[vdW-DF-cx] pyrite CoS2: a-axis lattice constant = 5.435 Å; vs measured: a = 5.534 Å (pyrite)
[PBEsol] CuSiO3·H2O dioptase: a-axis lattice constant = 14.571 Å, cell length c = 7.732 Å; vs measured: a = 14.597, c = 7.796 Å (diffraction)
[HSEsol] Eu1 Ge1 S4 Zn1 in Fddd: a-axis lattice constant = 12.086 Å, b-axis length = 20.430 Å, cell length c = 20.372 Å; vs measured: a = 12.234, b = 20.398, c = 20.682 Å (296 K, diffraction, on the paper's own axes)
[revPBE] AuCd-type MoPt: a-axis lattice constant = 4.515 Å, b-axis length = 2.759 Å, cell length c = 4.987 Å; vs measured: a = 4.475, b = 2.729, c = 4.914 Å (on the paper's own axes)
[revTPSS] defect chalcopyrite HgIn2Te4: a-axis lattice constant = 6.312 Å, cell length c = 12.498 Å; vs measured: a = 6.186, c = 12.37 Å (diffraction)
[HSE06+D3] O6 Rb1 Sc1 Se2 in P63mc: a-axis lattice constant = 5.585 Å, cell length c = 11.902 Å; vs measured: a = 5.593, c = 12.233 Å (298 K, diffraction)
[r2SCAN+D3] D03-ordered Fe3Al: a-axis lattice constant = 5.756 Å; vs measured: a = 5.792 Å (BiF3 type (D03))
[vdW-DF-cx] perovskite KCoF3 in Pm-3m: a-axis lattice constant = 4.056 Å; vs measured: a = 4.069 Å (cubic, single crystal, 294.6 K, X-ray Bond technique)
[BLYP] bcc Cr: a-axis lattice constant = 2.903 Å; vs measured: a = 2.885 Å (annealed, X-ray diffraction)
[PBE] rock-salt NaI: a-axis lattice constant = 6.533 Å; vs measured: a = 6.475 Å (rock salt)
[r2SCAN+rVV10] Mn3 Si1 in Fm-3m: a-axis lattice constant = 5.629 Å; vs measured: a = 5.726 Å (DO3, powder, X-ray diffraction)
[AM05] marcasite-type OsP2 in Pnnm: a-axis lattice constant = 5.087 Å, b-axis length = 5.877 Å, cell length c = 2.899 Å; vs measured: a = 5.101, b = 5.902, c = 2.918 Å (on the paper's own axes)
[SCAN] Nb4AlC3 MAX phase: a-axis lattice constant = 3.136 Å, cell length c = 24.241 Å; vs measured: a = 3.13, c = 24.12 Å
[r2SCAN+D3] orthorhombic PtSi in Pnma: a-axis lattice constant = 5.583 Å, b-axis length = 3.591 Å, cell length c = 5.924 Å; vs measured: a = 5.93 Å (oP8, on the paper's own axes)
[HSE06+D3] antigorite (Mg48Si34O85(OH)62): a-axis lattice constant = 7.163 Å, b-axis length = 9.174 Å, cell length c = 43.091 Å, β = 91.02 degrees
[rVV10] C15 LuRh2: a-axis lattice constant = 7.526 Å; vs measured: a = 7.412 Å (C15 Cu2Mg type)
[vdW-DF2] Ruddlesden-Popper Sr2TiO4: a-axis lattice constant = 3.967 Å, cell length c = 12.874 Å; vs measured: a = 3.88, c = 12.6 Å (K2NiF4 type, X-ray diffraction)
[HSE06] trigonal Se in P3221: a-axis lattice constant = 4.849 Å, cell length c = 4.885 Å; vs measured: a = 4.36, c = 4.96 Å (γ)
[rev-vdW-DF2] Ni1 P1 S3 in C2/m: a-axis lattice constant = 5.793 Å, b-axis length = 10.037 Å, cell length c = 6.528 Å, β = 106.78 degrees; vs measured: a = 5.808, b = 10.095, c = 6.63 Å (powder X-ray diffraction, on the paper's own axes)
[PBE] Heusler Co2MnGe: a-axis lattice constant = 5.732 Å; vs measured: a = 5.743 Å (L2_1 Heusler, bulk)
[PBEsol] wurtzite CdSe in P63mc: a-axis lattice constant = 4.302 Å, cell length c = 7.019 Å; vs measured: a = 4.3, c = 7.01 Å (wurtzite, 300 K)
[vdW-DF-cx] ZnIn2Te4 in I-4: a-axis lattice constant = 6.136 Å, cell length c = 12.269 Å; vs measured: a = 6.122, c = 12.24 Å (defect chalcopyrite, 298 K)
[LDA] wurtzite BeO in P63mc: a-axis lattice constant = 2.665 Å, cell length c = 4.329 Å; vs measured: a = 2.698, c = 4.38 Å (hexagonal)
[PBEsol] Cs1 Er1 Te3 Zn1 in Cmcm: a-axis lattice constant = 4.321 Å, b-axis length = 16.784 Å, cell length c = 11.424 Å; vs measured: a = 4.36, b = 16.706, c = 11.534 Å (153 K, diffraction, on the paper's own axes)
[MS2] Ba3 Dy2 P4 S16 in Pbcn: a-axis lattice constant = 19.252 Å, b-axis length = 10.350 Å, cell length c = 12.695 Å; vs measured: a = 19.112, b = 10.265, c = 12.602 Å (293 K, diffraction, on the paper's own axes)
[RPBE] S1 Se1 Zr1 in P3m1 (remark: it relaxed far from the starting structure): a-axis lattice constant = 3.778 Å, cell length c = 7.947 Å
[BLYP] zircon-type NdVO4: a-axis lattice constant = 7.493 Å, cell length c = 6.534 Å; vs measured: a = 7.331, c = 6.436 Å (zircon, powder XRD Rietveld)
[PBEsol] Co3Al2Si3O12 garnet: a-axis lattice constant = 11.416 Å; vs measured: a = 11.459 Å (diffraction)
[r2SCAN+D4] Ag2 Nb1 P2 S8 in Pnma: a-axis lattice constant = 12.241 Å, b-axis length = 26.517 Å, cell length c = 6.759 Å; vs measured: a = 12.219, b = 26.372, c = 6.752 Å (diffraction, on the paper's own axes)
[vdW-DF2] double perovskite Ca3WO6: a-axis lattice constant = 5.635 Å, b-axis length = 5.915 Å, cell length c = 9.895 Å, β = 124.43 degrees; vs measured: a = 5.546, b = 5.809 Å (powder X-ray diffraction, on the paper's own axes)
[PBE+D3] orthorhombic HoCoO3: a-axis lattice constant = 5.466 Å, b-axis length = 7.330 Å, cell length c = 5.085 Å; vs measured: a = 5.416, b = 7.375, c = 5.144 Å (diffraction, on the paper's own axes)
[PBEsol] stannite Cu2CdSnSe4 in I-42m: a-axis lattice constant = 5.806 Å, cell length c = 11.392 Å; vs measured: a = 5.81 Å